Calculated properties

Q: What does LDA give for BAs (boron arsenide) (space group P-6m2)?
A: The volume is 17.6 Å³ per atom.
In experiments on BAs (F-43m), the volume is 13.63 Å³/atom (diffraction).

Q: What does MACE-MPA-0 (machine-learned potential) give for CoPt₃Ge₄ (space group Pm) (-0.8% (010) biaxial strain)?
A: The volume is 15.8 Å³ per atom.

Task: estimate the MACE-MPA-0 (machine-learned potential) result for Mg4HfZrO8 (space group C2/m).
Answer: volume 12.1 Å³ per atom

Task: estimate the PBE+U result for Sr₄Co₆MoO₁₆ (space group Fmm2).
Answer: volume 17.3 Å³ per atom

Task: estimate the MACE-MPA-0 (machine-learned potential) result for TiO₂ (titanium dioxide) (space group Fd-3m) (-2.4% (001) biaxial strain).
Answer: volume 24.6 Å³ per atom
In experiments on unstrained TiO2 (P42/mnm), the volume is 10.39 Å³/atom (diffraction).

Task: estimate the MACE-MPA-0 (machine-learned potential) result for 4H-silicon carbide (+4.5% (0001) biaxial strain).
Answer: volume 11.5 Å³ per atom
In the lab, unstrained SiC (R3m) shows a volume of 10.33 Å³/atom (diffraction).

Q: What does GGA-PBE give for MgIrAs₂ (space group R3m) (at 1.5 GPa)?
A: The volume is 23.5 Å³ per atom.

Task: estimate the GGA-PBEsol result for Sc₃Ga₂AlN₆ (space group C2/m).
Answer: volume 10.2 Å³ per atom

Task: estimate the GGA-PBEsol result for AgAuTe (space group Cmcm) (-1.5% axial strain in the [001] direction).
Answer: volume 24.3 Å³ per atom

Q: What does PET-OMAD-S+D3(BJ) (machine-learned potential) give for ordered Mg₀.₅Zn₀.₅O (space group Cm)?
A: The volume is 11.6 Å³ per atom.

Q: What does PBE+D3(BJ) give for ordered MoSe₁.₅Te₀.₅ (space group P3m1)?
A: The volume is 20.8 Å³ per atom.

Q: What does SevenNet-0 (machine-learned potential) give for Ti₄Mo₂CN (space group P-3m1) (remark: doubtful: it relaxed to a cell whose proportions differ from the given one's by over 8%)?
A: The volume is 13.5 Å³ per atom.